DFT results

revTPSS run on In4GaAlP6 in P3m1 (remark: doubtful: it includes the strain energy of another functional's geometry) finished: formation enthalpy = -0.23 eV per atom
r²SCAN run on Al3Co3TaTi in Pmm2, #25, at 6 GPa finished: mean density of states in a window of roughly ±0.2 eV centred on EF = 0.799 states/eV per atom
r²SCAN+rVV10 run on FeCl2 in Fm-3m, #225 (remark: not the ground state; doubtful: it includes the strain energy of another functional's geometry) finished: total energy with respect to the R-3m structure = 406.7 meV per atom
WC run on CsPbBr2Cl in P4/mmm, -0.8% biaxial strain in the (100) plane finished: calculated smallest direct gap = 1.428 eV [lab value: unstrained CsPbBr2Cl (alloy, Pnma): band gap 2.59 eV]
GGA-PBE run on Ge2SSe, sheet, +2% uniaxial strain in its plane, at right angles to a shortest lattice vector finished: total energy per atom referenced to zero strain = 0.314 meV per atom, σ2D (uniaxial, tensile positive) = 0.123 N/m
GGA-PBE run on HfSiC2 in P3m1, #156 finished: single-crystal elastic constant C13 = 100.7 GPa, single-crystal elastic constant C33 = 336.8 GPa, single-crystal elastic constant C44 = 14.05 GPa, ν_VRH = 0.370
SevenNet-0 (machine-learned potential) run on SnGeO4 in C2/m finished: cell volume per atom = 21.1 Å^3/atom
r²SCAN run on Tc2ThSi2 in I4/mmm, #139, +0.8% biaxial strain in the (001) plane finished: unit cell dimension a = 4.320 Å, cell parameter along the c axis = 9.584 Å, crystal density = 8.987 g/cm^3, mean nearest-neighbour distance = 2.583 Å, out-of-plane strain ε⊥ for the (001) orientation = -1.074 %
revTPSS run on CsCl-type AlRu finished: cell volume per atom = 13.2 Å^3/atom [lab value: volume 13.39 Å³/atom (diffraction)]
GGA-PBEsol run on ZrHf3S8 in Cmmm, #65 finished: calculated band gap Eg = 0.00 eV
PBE+D3(BJ) run on CuInP2Se6 in P-31c, +0.75% biaxial strain in the (0001) plane finished: total energy per atom referenced to zero strain = 0.885 meV per atom, avg. in-plane stress (+ = tension) = 0.877 GPa
GGA-PBEsol run on AlGaP2 in Cm, #8, +2.4% uniaxial strain along [010] finished: orientationally averaged effective hole mass (harmonic average) = 0.343 m_0, total energy per atom referenced to zero strain = 4.578 meV per atom, tension-positive uniaxial stress = 2.984 GPa
rev-vdW-DF2 run on orthorhombic TlI finished: formation enthalpy = -0.86 eV per atom [lab value: formation enthalpy -123.8 kJ/mol (298 K)]
LAK run on δ-NbN (remark: doubtful: it includes the strain energy of another functional's geometry) finished: formation enthalpy = -1.01 eV per atom [lab value: NbN (phase not stated): formation enthalpy -56.2 kcal/mol (298 K)]
r²SCAN run on SnZrSe4, freestanding sheet, +4.8% uniaxial strain in its plane, at right angles to a shortest lattice vector finished: mean density of states in a window of roughly ±0.2 eV centred on EF = 0.167 states/eV per atom
GGA-PBEsol run on W3Mo2 in Fmmm, +2% biaxial strain in the (001) plane finished: mean density of states in a window of roughly ±0.2 eV centred on EF = 0.523 states/eV per atom, total energy per atom referenced to zero strain = 19.27 meV per atom, avg. in-plane stress (+ = tension) = 9.632 GPa